DFT results

Formula, Symmetry, Case, Theory, Bulk modulus B0 [GPa], observed
Li2CdSi, "P63/mmc, No. 194", -, r2SCAN, 45, -
NiBe2B2, I4/mmm, -, r2SCAN, 180, -
Hf6OsSb2, "P-62m, No. 189", -, r2SCAN, 135, -
MoB3, "R-3m, No. 166", -, r2SCAN, 280, -
ZrTe, P-6m2, -, r2SCAN, 100, -
VWB4, "P63mc, No. 186", no spin, PBE, 293, -
YbMgC3, C2/m, -, r2SCAN, 87, -
B9O13Cl, C2, -, r2SCAN+rVV10, 42, -
GdCuGe, P63/mmc, -, r2SCAN, 94, -
CrB-type CaSi, -, -, r2SCAN, 57, -
NaCrTiO4, Pmma, -, r2SCAN, 88, -
tetragonal BaCN2, -, -, r2SCAN+rVV10, 67, "bulk modulus 69 GPa (tetragonal, powder, 300 K, high-pressure synchrotron X-ray diffraction in diamond anvil cell)"
LiBeN, Pmn21, -, r2SCAN+rVV10, 112, -
LuOs2IrB2, "Cmmm, No. 65", no spin, r2SCAN, 276, -
DyMg7, "P4/mmm, No. 123", no spin, PBE, 38, -
TaB, "Cmcm, No. 63", -, r2SCAN, 301, bulk modulus 302 GPa (compression measurement)
RbFe2Br2F5, "I4/mmm, No. 139", -, r2SCAN+rVV10, 35, -
LiBO2, "P21, No. 4", -, r2SCAN+rVV10, 64, -
CsMg3CdBi3, "Pmm2, No. 25", -, r2SCAN+rVV10, 25, -
ZrOs2Zn, "Fm-3m, No. 225", -, r2SCAN, 216, -
CaVSbO6, "P3, No. 143", -, r2SCAN, 111, -
ScTaN2, "P63/mmc, No. 194", -, r2SCAN, 293, -
LiZr2Si2, P4/mbm, -, PBE, 108, -
Ca2CrReO6, "Fm-3m, No. 225", -, r2SCAN, 194, -